## orthorhombic ZnSnN2 [Pna21]
PET-OMAD-S (machine-learned potential) results
energy of formation: -0.08 eV per atom

## Ca3La3Sn2 [Pmmm]
PBEsol results
energy of formation: -0.44 eV per atom

## Be3CdS3Se [R3m]
PET-OMat-S (machine-learned potential) results
energy of formation: -0.78 eV per atom

## TaSbO5 [Cmcm]
PBE results
energy of formation: -1.89 eV per atom

## GaAlO3 [Imma]
SevenNet-0 (machine-learned potential) results
energy of formation: -2.35 eV per atom

## Fe3Co2Ni [P-3m1]
r2SCAN results
remark: doubtful: it includes the strain energy of another functional's geometry
energy of formation: -0.12 eV per atom

## γ-Si3N4 [Fd-3m]
LDA results
energy of formation: -1.34 eV per atom
lab value: formation enthalpy = -776 kJ/mol, or -1.149 eV/atom (powder, oxide melt drop solution calorimetry)

## Pd4BC [I422]
PET-OMat-S (machine-learned potential) results
energy of formation: 0.38 eV per atom

## La2LuAlO6 [R3]
r2SCAN results
energy of formation: -3.54 eV per atom

## Pb2SeTe [R-3m]
r2SCAN results
remark: doubtful: it includes the strain energy of another functional's geometry
energy of formation: -0.60 eV per atom

## ZnSnO2 [P4mm]
PBEsol+D3 results
energy of formation: -1.21 eV per atom

## Cd3ZnS2Se2 [Pm]
PBE results
energy of formation: -0.63 eV per atom